Calculated properties

Q: What does PBE0@PBE give for MgTaNbO6 in P-421m, tetragonal (-3.6% biaxial strain in the (001) plane, other dimensions held)?
A: The calculated band gap is 5.31 eV.

Q: What does PBE0 give for sulvanite-type Cu3TaSe4 in P-43m (+1.6% uniaxial strain along [111])?
A: The calculated band gap is 3.24 eV.
When unstrained Cu3TaSe4 (P-43m) is measured, the band gap is 2.43 eV (powder, optical absorption).

Task: estimate the PBE0@PBE result for In2GaAl3N6 in Cm, monoclinic (-1.6% uniaxial strain along [010]).
Answer: calculated band gap 3.27 eV

Task: estimate the rSCAN result for CuAu-I Al0.5In0.5As.
Answer: calculated band gap 1.18 eV